HfGeO4 [Cmmm], (010) surface, 10.0 Å film by HSE06@PBE => electron affinity 5.73 eV
beta-strontium disilicide by DFT (r2SCAN) (remark: doubtful: it includes the strain energy of another functional's geometry) => energy of formation -0.41 eV/atom; vs experiment: formation enthalpy = -120.9 kJ/mol, or -0.4177 eV/atom (298 K, Knudsen effusion mass spectrometry and weight loss)
Ge3Si2Sn [P3m1, #156] by DFT (PBEsol) => lattice constant a 4.055 Å, lattice constant c 9.968 Å
Ge2N4Si [I-42d, #122] by HSE03 => calculated widest gap near the Fermi level 3.943 eV, calculated gap between filled and empty levels 3.943 eV
GeHf2O6Zn [R3, #146] by DFT (PBEsol) => volume 12.0 Å³/atom
CuNiSeS [P3m1] by SevenNet-l3i5 (machine-learned potential) => volume 17.5 Å³/atom
(010) F4FeMg surface [Cmmm, #65], 10.2 Å thick film by DFT (PBEsol) => largest spin moment on one atom 3.402 μB
CoCu [P63/mmc], (10-10) surface, 6.5 Å film by DFT (PBE) => density of states within about 0.2 eV of the Fermi level 1.044 states/eV per atom, spin polarisation near the Fermi level -69.49 %, largest spin moment on one atom 1.768 μB
B2Nb3 [P4/mbm, #127] by DFT (PBE) => density of states within about 0.4 eV of the Fermi level 0.324 states/eV per atom
In2BAs3 [Imm2], (100) surface, 7.8 Å film by DFT (r2SCAN) => surface energy 0.42 J/m2
C3Si20Sn [P3m1, #156] by MACE-MPA-0 (machine-learned potential) => shear modulus (Hill average) 34.15 GPa, Young's modulus (Hill average) 89.70 GPa, elastic constant C11 122.6 GPa, elastic constant C12 58.70 GPa, elastic constant C13 51.39 GPa, elastic constant C33 154.7 GPa
Au3BaGa2 [P-3m1, #164] by r2SCAN+D3(BJ) (remark: doubtful: it includes the strain energy of another functional's geometry) => energy of formation -0.50 eV/atom
molybdenum mononitride (MoN) [P63/mmc, #194], (11-20) surface plane, 7.1 Å thick film by DFT (PBEsol) => work function 4.29 eV; vs experiment: MoN (phase not stated): work function = 5.33 eV (capacitor top electrode material)
ordered Sn0.125Ge0.875 [Amm2, #38], neutral V(Ge) (site 2 of 5), periodic cell with 32 atoms by DFT (PBEsol) => density of states within about 0.4 eV of the Fermi level 0.191 states/eV per atom
(11-20) AsPSiZn surface [R3m, #160], 7.7 Å thick film by PET-OMat-S (machine-learned potential) => surface energy 0.61 J/m2
(10-10) wurtzite cadmium sulfide surface [P63mc, #186], 14.3 Å thick film by PBE+D3(BJ) => surface energy 0.52 J/m2
N3NbTa2 [R32, #155] by DFT (PBEsol) (remark: doubtful: it includes the strain energy of another functional's geometry) => energy of mixing from TaN and NbN in the P-6m2 structure -2.747 meV/atom
(100) rutile chromium dioxide surface [P42/mnm, #136], 8.8 Å thick film by DFT (PBEsol) => surface energy 1.13 J/m2
(010) Mg2N6Si3Zn surface [Cm, #8], 4.6 Å thick film by HSE06@PBE => calculated band gap 2.35 eV
MoTa2W2 [Fmm2, #42] by DFT (r2SCAN) => density of states within about 0.2 eV of the Fermi level 0.543 states/eV per atom
(11-20) w-boron nitride surface, 5.1 Å thick film by DFT (PBE) => electron affinity 2.52 eV; vs experiment: BN (cubic, F-43m): electron affinity = -0.3 eV
CuGaS2 [Pmn21] by r2SCAN+D4 => density of states within about 0.4 eV of the Fermi level 0.026 states/eV per atom
As3GaIn2 [I-4m2, #119], neutral V(In), 30-atom host supercell, chemical potentials taken from the elemental phases by DFT (PBE) (remark: doubtful: it includes the strain energy of another functional's geometry) => defect formation energy 2.37 eV
Cr3LiO8 [Pnnm, #58] by DFT (r2SCAN) (remark: not the ground state) => largest spin moment on one atom 2.302 μB
C2GeRe4SiY2 [Amm2, #38] by DFT (r2SCAN) => density of states within about 0.4 eV of the Fermi level 0.498 states/eV per atom
MnNiAl2 [P4/mmm], (110) surface, 9.9 Å film by DFT (PBE) => work function 4.65 eV
(11-20) AsGaInN surface [P3m1, #156], 3.7 Å thick film by DFT (PBEsol) => electron affinity 3.61 eV
W3Mo2Ru [Amm2] by revPBE => density of states within about 0.4 eV of the Fermi level 0.866 states/eV per atom
hafnium (Hf), slab cut parallel to the (10-10) plane, ~11 Å thick by DFT (PBEsol) => lattice constant a 3.157 Å, lattice constant b 4.989 Å, mean distance to the nearest neighbour 3.052 Å, height between the outermost atoms 8.906 Å
(010) ordered Cd0.5Zn0.5Se surface [Cm, #8], 10.3 Å thick film by DFT (PBEsol) => ionization energy 5.72 eV
BaMn2Sb2 [I4/mmm, #139], Sr(Ba), 1/5 substitution by DFT (PBEsol) => substitution energy 0.34 eV
Ga3Al2P5 [R3m], (11-20) surface, 3.9 Å film by DFT (PBE) => electron affinity 3.73 eV